Within r2SCAN, monoclinic Fe2Sr2NaN3 (#15) is found to have a computed E_g of 0.9 eV.
Within HSE06, orthorhombic Bi4Mg4CaBa (#67) is found to have a computed E_g of 0.4 eV.
Within PBEsol, tetragonal Ca3BaS4 (#123) is found to have a calculated density of 3.180 g/cm³, an avg. NN distance r_NN of 2.813 Å, an a of 4.163 Å, a c of 11.63 Å and an average Ca-site bond length (6 nearest neighbors) of 2.914 Å.
Within PBEsol, rhombohedral In8NAs4Sb3 (#160) is found to have a ΔE_f of 0.0 eV atom⁻¹.
Within LDA, tetragonal Cu4Nb3 (#139) is found to have a ΔE_f of 0.2 eV atom⁻¹.
Within PBEsol, orthorhombic Pd3Fe2Mn2 (#44) (remark: doubtful) is found to have a volume per atom of 13 A^3/atom.
monoclinic WNbTaHfC4 (#8) was studied in PBEsol, where its volume per atom equals 11 A^3/atom.
Hf2Ir3CuSi4 (P-4m2) was studied in PET-OMat-S (machine-learned potential), where its wavenumber of the lowest-lying optical phonon at the Brillouin zone centre (negative if imaginary) equals 54.60 cm⁻¹.
In the lab, unstrained Rh (Fm-3m) shows a volume of 13.75 Å³/atom (diffraction). Within GFN1-xTB (tight binding), cubic Rh (#225) (+2% uniaxial strain parallel to [110]) is found to have a volume per atom of 14 A^3/atom.
tetragonal Rh6TiHf (#123) (+2.4% (001) biaxial strain, out-of-plane dimension fixed) was studied in r2SCAN, where its electronic density of states near the Fermi level (within about 0.2 eV) equals 0.912 states/eV per atom, its E_strain equals 26.79 meV per atom and its mean biaxial stress (tension positive) equals 11.53 GPa.
Fe3Se4 (C2/m) (-3% uniaxial strain along [100]) was studied in PBEsol (remark: doubtful), where its spin polarisation near the Fermi level equals 2.38 %.
Within PBEsol, YCo2As2 (I4/mmm) (remark: without LO-TO splitting) is found to have a highest-frequency Γ mode without LO–TO splitting of 301 cm⁻¹.
Within PBEsol, orthorhombic Ga3CuAgNi3 (#25) (P = 4 GPa) is found to have a volume per atom of 13 A^3/atom.
monoclinic GaOsO4 (#14) (ε_biax = +1% in the (100) plane) was studied in r2SCAN, where its electronic density of states near the Fermi level (within about 0.4 eV) equals 0.532 states/eV per atom, its E_strain equals 2.656 meV per atom and its mean biaxial stress (tension positive) equals 4.255 GPa.
Within r2SCAN, tetragonal InSe (#139) (ε_biax = +1% in the (001) plane) is found to have an out-of-plane strain ε_⊥ for the (001) orientation of -0.484 %.
Within optB88-vdW, Mg5MnS6 (C2/m) (remark: doubtful: it includes the strain energy of another functional's geometry) is found to have a ΔE_f of -1.5 eV atom⁻¹.
Experiment gives PtV3 (Pm-3n) a volume of 13.95 Å³/atom (diffraction). Within MACE-MPA-0 (machine-learned potential), A15 PtV3 (#223) is found to have a volume per atom of 14 A^3/atom.
orthorhombic CuNiCoTi (#47) was studied in HSEsol, where its computed E_g equals 0.0 eV.
triclinic C10H10Cl2HgN6O2 (#2) (P = 6 GPa) was studied in HSE06+D3(BJ), where its computed E_g equals 3.0 eV.
tetragonal Fe2LuSrO5 (#123) was studied in HISS, where its max. atomic spin moment m_s equals 3.971 μB.
Within r2SCAN+rVV10, orthorhombic ReMoTe4 (#59) is found to have an electronic density of states near the Fermi level (within about 0.4 eV) of 0.353 states/eV per atom.
Within PBEsol, tetragonal Pd7V (#139) is found to have an electronic density of states near the Fermi level (within about 0.2 eV) of 1.034 states/eV per atom.
Au8Ag3 (C2/m) (+1.5% biaxial strain in the (001) plane) was studied in HSE06 (remark: doubtful: the k-mesh, or the interpolation on it, may be too coarse), where its electronic density of states near the Fermi level (within about 0.4 eV) equals 0.222 states/eV per atom.
rhombohedral InAgSeS (#160) was studied in r2SCAN+D4, where its volume per atom equals 21 A^3/atom.
rhombohedral BiCsS2 (#160) was studied in TASK, where its hole effective mass m_h* harmonically averaged over directions equals 1.622 m0.
Within AM05, monoclinic SnAg2SbSe4 (#10) is found to have an electronic density of states near the Fermi level (within about 0.2 eV) of 0.225 states/eV per atom.
CrNi3 (Pmmm) (+1.5% biaxial strain in the (001) plane) was studied in LDA, where its volume per atom equals 10 A^3/atom.
Within PBEsol, cubic Co3Sb (#221) is found to have an electronic density of states near the Fermi level (within about 0.2 eV) of 1.304 states/eV per atom, a mean Fermi velocity ⟨v_F⟩ of 1.441 10⁵ m/s, a Hill-averaged shear modulus G_H of 122.1 GPa, an aggregate Young's modulus Y (VRH) of 310.1 GPa, an elastic constant C11 of 350.1 GPa and an elastic constant C12 of 162.6 GPa.
monoclinic Ga5InNi4 (#8) was studied in PET-OMat-S (machine-learned potential), where its Hill-averaged shear modulus G_H equals 56.75 GPa, its aggregate Young's modulus Y (VRH) equals 146.2 GPa, its isotropic Poisson ratio (VRH) equals 0.288, its longitudinal sound velocity v_l (polycrystalline) equals 4.926 km/s, its aggregate shear-wave velocity V_S equals 2.687 km/s and its Debye characteristic temperature from elastic data equals 363.8 K.
Rh2CoPtAl4 (R-3m) was studied in PET-OMat-S (machine-learned potential), where its volume per atom equals 13 A^3/atom.
Within SOGGA11, orthorhombic Al4AgCoRu3 (#42) (ε_biax = +3.6% in the (001) plane) is found to have a spin polarisation near the Fermi level of -36.13 % and a max. atomic spin moment m_s of 1.615 μB.
Within r2SCAN, CrTe2 (Pnnm) (remark: not the ground state; doubtful: it includes the strain energy of another functional's geometry) is found to have a ΔE_f of -0.3 eV atom⁻¹.